Computed values

alpha-AlF3 (R-3c), on the lattice of GaF3 by DFT (PBE) -> electron effective mass 0.54 electron masses
c-BN, -0.5% biaxial strain parallel to (111) by WC -> hole mass (harmonic mean over directions) 0.523 m_e
half-Heusler HfNiSn (F-43m), +3.6% biaxial strain in the (001) plane, other dimensions held by DFT (PBEsol) -> mean distance to the nearest neighbour 2.676 Å, shortest distance from Ni to its first shell of neighbours 2.676 Å, longest distance from Ni to its first shell of neighbours 2.676 Å
rock-salt PbTe (Fm-3m) by GW (G₀W₀@PBE) -> theoretical smallest direct gap 1.066 eV; vs expt.: smallest direct gap 0.32 eV (rocksalt, 300 K)
HfNbCN (I41md) by PET-OMat-S (machine-learned potential) (remark: without LO-TO splitting) -> highest zone-center phonon 609 cm⁻¹
rock-salt ZrC (Fm-3m) by DFT (PBEsol) -> volume 12.7 Å³ per atom; vs expt.: volume 12.98 Å³/atom (298 K, diffraction)
cubic AgCuAl (F-43m) by EAM (force field) -> lowest optical phonon at the zone centre (negative if imaginary) 171.4 cm⁻¹
tetragonal GaBP2 (P-4m2), -1.5% biaxial strain parallel to (001) by DFT (PBEsol) -> shear modulus (Hill average) 83.08 GPa, Young's modulus (Hill average) 204.8 GPa, elastic constant C11 249.2 GPa, elastic constant C12 43.84 GPa, elastic constant C13 78.79 GPa, elastic constant C33 247.8 GPa
rutile MgF2 (P42/mnm), ε_[001] = -1%, uniaxial by DFT (PBEsol) -> lattice constant a 4.654 Å, lattice constant c 3.033 Å, density 3.149 g/cm³, mean distance to the nearest neighbour 1.994 Å, shortest distance from F to its first shell of neighbours 1.994 Å, longest distance from F to its first shell of neighbours 1.996 Å; vs expt.: unstrained MgF2 (tetragonal, P42/mnm): a = 4.63, c = 3.05 Å (298 K), density 3.177 g/cm³ (single crystal, 298 K)
InAl2N3 (I-4m2) by PET-OMAD-S (machine-learned potential) -> formation energy -0.94 eV per atom
anatase TiO2 (I41/amd), -1% biaxial strain parallel to (001) by DFT (PBE) -> electron effective mass 0.62 electron masses; vs expt.: unstrained TiO2 (anatase, I41/amd): electron mass 1 m_e (approximate)
CsRbO6Br2 (R3m) by DFT (r2SCAN) -> volume 19.1 Å³ per atom